DFT (PBEsol) gives the tantalum niobium tungsten carbide Ta<sub>3</sub>NbW<sub>2</sub>C<sub>3</sub> in P3m1, #156 an elastic constant C<sub>33</sub> of 520.1 GPa, an elastic constant C<sub>44</sub> of 138.8 GPa, a Poisson's ratio (Voigt–Reuss–Hill average) of 0.269, a polycrystalline longitudinal sound velocity of 5.803 km/s, a shear sound speed (polycrystalline) of 3.263 km/s and a Debye temperature from elastic constants of 457.6 K.
DFT-LDA predicts that SnPt2Se6 in C2/m (-0.5% uniaxial strain along [010]) has an electron effective mass m* of 0.37 m_e.
M06-2X predicts that In7GaSb5As3 in P3m1 (remark: doubtful) has a computed E<sub>g</sub>^dir of 1.612 eV.
HSE06 hybrid DFT gives wurtzite InP in P6<sub>3</sub>mc, #186 an electron effective mass m* of 0.09 m_e. Experimentally, InP (P63mc) has an electron mass of 0.078 m_e (nanostructure, along c, magneto-photoluminescence up to 29 T).
GAM predicts that NbFeBC in P4/nmm, #129 (remark: doubtful) has a heat of formation of 0.03 eV per atom.
DFT-LDA predicts that the calcium thallium iodide CaTl<sub>2</sub>I<sub>4</sub> in C2/m, #12 has a harmonic average of the effective mass of holes over crystal directions of 0.868 m_e, a Voigt–Reuss–Hill shear modulus of 8.79 GPa, a VRH Young's modulus of 22.42 GPa, a Poisson's ratio (Voigt–Reuss–Hill average) of 0.275 and a polycrystalline longitudinal sound velocity of 2.150 km/s.
SCAN+rVV10 predicts that UAgAl in P63/mmc has a heat of formation of 0.00 eV per atom.
rMS-RPBEl predicts that Si2H2Cl4 in P21/c (remark: doubtful) has an electron effective mass m* of 2.07 m_e.
r2SCAN meta-GGA gives α-MoB2 in P6/mmm (+1% uniaxial strain along [1-100]) an a-axis length of 3.040 Å, a lattice parameter c of 3.304 Å, a theoretical density of 7.421 g/cm^3, an average nearest-neighbour interatomic distance of 1.966 Å, a shortest B–neighbor distance in the first coordination shell of 1.747 Å and a longest B bond length in the first coordination shell of 1.757 Å. As measured, unstrained MoB2 (AlB2 type, P6/mmm) has a = 3.05, c = 3.113 Å. As measured, unstrained MoB2 (hexagonal, P6/mmm) has a density of 7.8 g/cm³.
PET-OMat-S (machine-learned potential) gives Sc<sub>5</sub>FeAg<sub>4</sub> intermetallic in P4/mmm, #123 a lowest optical phonon frequency at Γ (imaginary shown as negative) of 45.60 cm⁻¹.
r2SCAN meta-GGA predicts that Ag2Cr2SnS6 in C2 has a theoretical density of 4.277 g/cm^3, an average nearest-neighbour interatomic distance of 2.382 Å, an a-axis length of 6.206 Å, a b lattice parameter of 10.79 Å, a lattice parameter c of 14.74 Å and an interaxial angle β in the conventional cell of 97.00 deg.
BEEF-vdW predicts that the rubidium potassium cadmium phosphide Rb<sub>2</sub>K<sub>2</sub>CdP<sub>2</sub> in R-3m, #166 has a harmonic average of the effective mass of holes over crystal directions of 2.031 m_e, a Voigt–Reuss–Hill shear modulus of 7.37 GPa, a VRH Young's modulus of 18.91 GPa, an elastic constant C<sub>11</sub> of 25.71 GPa and an elastic constant C<sub>12</sub> of 9.87 GPa.
DFT (PBEsol) gives orthorhombic NdGaO<sub>3</sub> a longest Nd bond length in the first coordination shell of 2.685 Å.
SevenNet-0 (machine-learned potential) gives TlLi2BiCl6 in R-3 (at 2 GPa) a volume per atom of 26.9 Å³/atom.
vdW-DF-C09 gives ordered Hf<sub>0.2</sub>Zr<sub>0.4</sub>Ti<sub>0.4</sub>O<sub>2</sub> in R3m, #160 a computed E<sub>g</sub>^dir of 1.846 eV.
rev-vdW-DF2 gives VSnS<sub>2</sub>Se<sub>2</sub> in Pm, #6 (+4.5% biaxial strain parallel to (100)) an a-axis length of 5.466 Å, a b lattice parameter of 3.684 Å, a lattice parameter c of 6.771 Å, a theoretical density of 4.771 g/cm^3, an average nearest-neighbour interatomic distance of 2.473 Å and a shortest Se–neighbor distance in the first coordination shell of 2.430 Å.
MS-B86bl gives Ga3As2Se in P-3m1 a computed bandgap of 0.00 eV.
HLE17 gives Rb2MgIBr3 in Immm (remark: doubtful) a harmonic average of the effective mass of holes over crystal directions of 1.409 m_e.
r2SCAN meta-GGA predicts that CaZnIn intermetallic in C2/m, #12 has a density of electronic states g(E) within roughly 0.2 eV on either side of the Fermi level of 0.374 states/eV per atom.
DFT (PBEsol) predicts that the strontium yttrium ruthenium oxide Sr<sub>2</sub>YRuO<sub>6</sub> in C2/m, #12 has a heat of formation of -2.56 eV per atom.
HSE06 hybrid DFT gives Ti<sub>4</sub>MoGeSi<sub>2</sub> in Imm2, #44 (-2.4% biaxial strain parallel to (001)) a density of electronic states g(E) within roughly 0.2 eV on either side of the Fermi level of 0.415 states/eV per atom, an E<sub>strain</sub> of 10.23 meV atom⁻¹ and a ⟨σ<sub>∥</sub>⟩ (tension positive) of -4.753 GPa.
PET-OMat-S (machine-learned potential) predicts that Ac<sub>2</sub>S<sub>2</sub>Te in P-3m1, #164 (remark: without LO-TO splitting) has a highest-frequency Γ mode without LO–TO splitting of 235 cm⁻¹.
HSE06 hybrid DFT gives ordered Ba<sub>0.75</sub>Ca<sub>0.25</sub>S in Pmma, #51 a theoretical density of 3.923 g/cm^3, an average nearest-neighbour interatomic distance of 3.023 Å, an a-axis length of 6.278 Å, a b lattice parameter of 6.273 Å and a lattice parameter c of 12.47 Å.
r2SCAN meta-GGA predicts that La2Au2CuPt3 in Cm (+2.4% biaxial strain in the (001) plane) has an a-axis length of 11.10 Å, a b lattice parameter of 4.452 Å, a lattice parameter c of 6.766 Å, a theoretical density of 13.12 g/cm^3, an average nearest-neighbour interatomic distance of 2.702 Å and a shortest Pt–neighbor distance in the first coordination shell of 2.512 Å.